{"formula": "InS", "sg": "Pnnm", "xc": "r2SCAN, from the elastic constants", "longitudinal sound speed of a polycrystal [km/s]": 3.30, "shear sound speed of a polycrystal [km/s]": 1.99, "Debye temperature from the elastic constants [K]": 213}
{"formula": "BiIrS", "sg": "P2₁3", "xc": "r2SCAN, from the elastic constants", "longitudinal sound speed of a polycrystal [km/s]": 4.50, "shear sound speed of a polycrystal [km/s]": 2.59, "Debye temperature from the elastic constants [K]": 316}
{"formula": "LiAg3O4", "sg": "P-43n", "xc": "r2SCAN, from the elastic constants", "longitudinal sound speed of a polycrystal [km/s]": 4.80, "shear sound speed of a polycrystal [km/s]": 1.80, "Debye temperature from the elastic constants [K]": 254}
{"formula": "stannite Cu₂ZnGeS₄", "experiment": "Debye temperature = 340 K (polycrystal, from elastic constants, from ultrasonic pulse-echo speeds of sound)", "xc": "r2SCAN, from the elastic constants", "longitudinal sound speed of a polycrystal [km/s]": 5.49, "shear sound speed of a polycrystal [km/s]": 2.90, "Debye temperature from the elastic constants [K]": 361}
{"formula": "MgZn₄Te₅", "sg": "I4̄", "xc": "r2SCAN, from the elastic constants", "longitudinal sound speed of a polycrystal [km/s]": 3.83, "shear sound speed of a polycrystal [km/s]": 2.05, "Debye temperature from the elastic constants [K]": 219}
{"formula": "HgGaSbTe", "sg": "R3m", "xc": "r2SCAN+rVV10, from the elastic constants", "longitudinal sound speed of a polycrystal [km/s]": 3.38, "shear sound speed of a polycrystal [km/s]": 1.81, "Debye temperature from the elastic constants [K]": 189}
{"formula": "ZnAl2O4 spinel", "sg": "Fd-3m", "xc": "r2SCAN, from the elastic constants", "longitudinal sound speed of a polycrystal [km/s]": 8.82, "shear sound speed of a polycrystal [km/s]": 4.88, "Debye temperature from the elastic constants [K]": 759}
{"formula": "CsLiZnTe2", "sg": "I-4m2", "xc": "r2SCAN+rVV10, from the elastic constants", "longitudinal sound speed of a polycrystal [km/s]": 3.05, "shear sound speed of a polycrystal [km/s]": 1.81, "Debye temperature from the elastic constants [K]": 189}
{"formula": "CaNb2O4", "sg": "Pbcm", "xc": "r2SCAN, from the elastic constants", "longitudinal sound speed of a polycrystal [km/s]": 7.20, "shear sound speed of a polycrystal [km/s]": 4.00, "Debye temperature from the elastic constants [K]": 556}
{"formula": "CaBeO₂", "sg": "P3₁21", "xc": "r2SCAN, from the elastic constants", "longitudinal sound speed of a polycrystal [km/s]": 8.98, "shear sound speed of a polycrystal [km/s]": 5.18, "Debye temperature from the elastic constants [K]": 782}
{"formula": "Tl₃AsS₃", "sg": "R3m", "xc": "r2SCAN+rVV10, from the elastic constants", "longitudinal sound speed of a polycrystal [km/s]": 2.35, "shear sound speed of a polycrystal [km/s]": 1.18, "Debye temperature from the elastic constants [K]": 132}